We ran DFT-PBE on mercury(II) sulfide(101̄0) (P6₃mc) (7.4-Å-thick slab) and found that its mean distance to the nearest neighbour is 2.484 Å, its distance between the film's outermost nuclei is 6.754 Å and its shortest distance between two atoms is 2.435 Å. When Mo₃PtTe₄Se₄ (Pm) is calculated with r2SCAN+rVV10 (remark: doubtful: it includes the strain energy of another functional's geometry), the formation energy is -0.32 eV/atom. When a neutral thallium-site vacancy in TlNi₂S₂ (I4/mmm) (25-site supercell, all Δμ = 0 relative to the elemental phases) is calculated with DFT (LDA) (remark: doubtful: it includes the strain energy of another functional's geometry), the formation energy is 0.66 eV. We ran DFT-PBEsol on Si₂GeSn(112̄0) (P3m1) (H-terminated 8.1 Å slab) and found that its calculated band gap is 1.30 eV. We ran SevenNet-0 (machine-learned potential) on MoGeSi (I4mm) (remark: without LO-TO splitting) and found that its highest zone-center phonon is 295 cm-1. We ran DFT-PBEsol on GaIn₂NSb₂(100) (I4̄m2) (6.1-Å-thick slab) (remark: doubtful: the cell's symmetry or starting geometry may have kept it from a lower structure) and found that its distance between the film's outermost nuclei is 5.101 Å. When Pt₆Ge₂Si (P6̄) is calculated with DFT-r2SCAN (remark: doubtful: it includes the strain energy of another functional's geometry), the formation energy is -0.45 eV/atom. When Al₃CuPt (P3m1) is calculated with DFT-PBE, the density of states within about 0.2 eV of the Fermi level is 0.200 states/eV per atom. We ran optB86b-vdW on Ge7Si5 (P3m1) (remark: doubtful: it includes the strain energy of another functional's geometry) and found that its formation energy is 0.05 eV/atom. We ran DFT-r2SCAN on the (10-10) surface of hexagonal Na3Sb (P63/mmc) (4.6 Å film) and found that its ionization potential is 2.81 eV. In the lab, Na3Sb (P63/mmc) shows an ionisation energy of 3.1 eV (film, photoelectric threshold energy, photoemission threshold). We ran DFT-PBE on PbGe (F4̄3m) and found that its formation energy is 0.23 eV/atom. We ran DFT-PBEsol on Ta₂InScO₈ (Cm) (remark: doubtful) and found that its hole mass (harmonic mean over directions) is 1.923 m_e. When a neutral aluminum-site vacancy in lanthanum aluminium oxide (I4/mcm) (40-site supercell, all Δμ = 0 relative to the elemental phases) is calculated with LAK (remark: doubtful: it includes the strain energy of another functional's geometry), the formation energy is 12.94 eV. When antiferrodistortive strontium titanium trioxide is calculated with DFT-PBE, the volume is 12.2 Å³/atom. Measurements on it find a volume of 11.84 Å³/atom (diffraction). We ran r2SCAN+D3(BJ) on a sheet of HfTaS2Te2 (P2/m) (1 layer) and found that its density of states within about 0.2 eV of the Fermi level is 0.503 states/eV per atom. We ran DFT-PBEsol on TiNiSi2 (Pmmm) and found that its lattice constant a is 3.500 Å, its lattice constant b is 3.752 Å and its lattice constant c is 3.785 Å.